First-principles data

As measured, Re2CoO8 (P-3m1) has a saturation moment per atom of 0.1818 μB (powder, 2 K, VSM M-H curve to 9 T). Re2CoO8 (P-3m1, #164) was studied in r2SCAN+rVV10, where its net magnetization equals 0.27 Bohr magnetons per atom.